First-principles data

crystal, space group, system, functional, volume per atom [Å3/atom], measured
Sr2ZnWO6, No. 225, -, r2SCAN, 12.6, volume = 12.59 Å³/atom (diffraction)
LaYIr2Zn, Pmmn, at 6 GPa, PBEsol, 19.5, -
Ni5Cu, No. 187, +1.5% (0001) biaxial strain, MEAM (force field), 11.3, -
C20H8Cl4N2, No. 14, -, CHGNet 0.3.0+D3(BJ) (machine-learned potential), 11.5, "volume = 11.88 Å³/atom (150 K, diffraction)"
TiNbSi2As2, P4mm, -, HSEsol, 15.4, -
Co2Pd6Ni, No. 69, -1.5% (001) biaxial strain, MACE-MPA-0 (machine-learned potential), 13.9, -
C9H5N, No. 2, -0.75% (001) biaxial strain, rVV10, 10.7, "unstrained C9H5N (P-1): volume = 11.57 Å³/atom (173 K, diffraction)"
Cs4HClBr2, No. 10, -, r2SCAN, 43.9, -